Computed values

| crystal | space group | system | theory | volume [Å³/atom] | measured |
|---|---|---|---|---|---|
| Ga3Te2S | P3m1, no. 156 | P3m1 atomic arrangement with 33% mixed pairs | PBEsol | 22.0 | - |
| NiAgCu2 | R3m, no. 160 | +2% [0001] uniaxial strain | PBE | 13.4 | - |
| corundum-type Mg4Ta2O9 | - | +1.2% biaxial strain parallel to (11-20) | MACE-MPA-0 (machine-learned potential) | 11.4 | unstrained Mg4Ta2O9 (P-3c1): volume 10.82 Å³/atom (diffraction) |
| ordered GaP0.875As0.125 | F-43m, no. 216 | - | SevenNet-l3i5 (machine-learned potential) | 21.1 | - |
| In3Na5O4 | Pmm2, no. 25 | - | MACE-MPA-0 (machine-learned potential) | 18.3 | - |
| Cd4CuGaO6 | P2/m, no. 10 | external pressure of 6 GPa | PBEsol | 11.5 | - |
| AgLuO2 | I41/amd, no. 141 | - | SevenNet-0 (machine-learned potential) | 13.8 | - |
| AgMnO2 | Cmcm | +2% biaxial strain in the (001) plane | MACE-MPA-0 (machine-learned potential) | 13.9 | - |